Within MACE-MPA-0 (machine-learned potential), Co₃PtSi₄ (R3) is found to have a volume of 12 A^3/atom.

Within PET-OMAD-S (machine-learned potential), Ru2NiGe2Si (P3m1) (at 12 GPa) is found to have a volume of 12 A^3/atom.

Within MACE-MPA-0 (machine-learned potential), ZrNbTi2O8 (C222) is found to have a volume of 13 A^3/atom.

TaZrCSi (R3m) was studied in SevenNet-0 (machine-learned potential), where its volume equals 15 A^3/atom.

Tl3BiF6 (Fm-3m) (at 2 GPa) was studied in SevenNet-0 (machine-learned potential), where its volume equals 22 A^3/atom.

Within PBEsol, rhombohedral perovskite AlLaO₃ is found to have a volume of 11 A^3/atom. Experimentally, it has a volume of 11.05 Å³/atom (diffraction).

Within PET-OMat-S (machine-learned potential), AlSc₅N₆ (C2/m) ((001) plane strained biaxially by -1.5%) is found to have a volume of 11 A^3/atom.

trigonal Te (P3121) was studied in PBE+D3(BJ), where its volume equals 32 A^3/atom. Measurements on Te (P3121) find a volume of 34.00 Å³/atom (diffraction).

Ca₃AsNbO₇ (I4mm) was studied in PBE+D3(BJ), where its volume equals 14 A^3/atom.

ordered NiGe₀.₅Si₀.₅ (Pmn2₁) was studied in PBEsol, where its volume equals 12 A^3/atom.

Cu₂AgNi (P2) ((001) plane strained biaxially by +4.5%) was studied in SevenNet-0 (machine-learned potential), where its volume equals 14 A^3/atom.

Within PBEsol, Na₆PBi (R-3m) ((0001) plane strained biaxially by +1.2%) is found to have a volume of 25 A^3/atom.